We ran PET-MAD-S 1.6 (machine-learned potential) on Zn3RuY3Ge2 (space group P-62m, No. 189) and found that its volume per atom is 19.4 A^3/atom. When Pt5Cr (space group Cmmm, No. 65) is calculated with MACE-MPA-0 (machine-learned potential), the volume per atom is 15.2 A^3/atom. We ran SG4 on Ta4BaC6 (space group P4/mmm, No. 123) (uniaxial strain ∥ [110]: +2%) and found that its volume per atom is 14.8 A^3/atom. We ran PET-MAD-S 1.6 (machine-learned potential) on Al2CdO4 (space group P21/m, No. 11) ((001) in-plane biaxial strain of +2%) and found that its volume per atom is 10.6 A^3/atom. When Ni2In (space group Cmcm) is calculated with DFT-PBEsol, the volume per atom is 13.3 A^3/atom. When Ni2In (P63/mmc) is measured, the volume is 12.97 Å³/atom (diffraction). When Ca3SrSiGe (space group Pmc21, No. 26) is calculated with MACE-MPA-0+D3(BJ) (machine-learned potential), the volume per atom is 27.7 A^3/atom. We ran DFT-r2SCAN on GaZnNO (space group Pca21, No. 29) (uniaxial strain ∥ [100]: +1.5%) and found that its volume per atom is 11.7 A^3/atom. When HgSn3Pb2Te6 (space group C2/m, No. 12) is calculated with PET-MAD-S 1.6 (machine-learned potential), the volume per atom is 32.8 A^3/atom.